Calculated properties

At the r²SCAN level, MgPaF6 (No. 87) shows a V/N of 17.9 A^3/atom.
At the r²SCAN level, HfNbMoIr (F-43m) shows a V/N of 16.9 A^3/atom.
At the r2SCAN+rVV10 level, Mn2CrS6 (C2/m) shows a V/N of 18.3 A^3/atom.
According to r2SCAN+rVV10, C2H6CdCl2N10 (No. 14) has a V/N of 11.3 A^3/atom. As measured, it has a volume of 11.79 Å³/atom (296 K, diffraction).
At the r2SCAN+rVV10 level, C5H6N4O (No. 14) shows a V/N of 8.8 A^3/atom. Measurements on it find a volume of 9.28 Å³/atom (100 K, diffraction).
According to r²SCAN, Ba2Zn4AlSi3 (No. 115) has a V/N of 20.8 A^3/atom.
According to r2SCAN+rVV10, NaAlBr4 (No. 62) has a V/N of 30.9 A^3/atom.
At the r2SCAN+U level, Cu6CoO8 (No. 225) shows a V/N of 12.1 A^3/atom.
According to r2SCAN+rVV10, Rb6AuI2Br3 (C2/m) has a V/N of 43.0 A^3/atom.
At the r2SCAN+rVV10 level, Sn6Se5S (No. 12) shows a V/N of 26.4 A^3/atom.
At the r²SCAN level, Nb2Pt9Ag (No. 123) shows a V/N of 15.7 A^3/atom.
At the r²SCAN level, LaNiZn (Pnma) shows a V/N of 19.4 A^3/atom.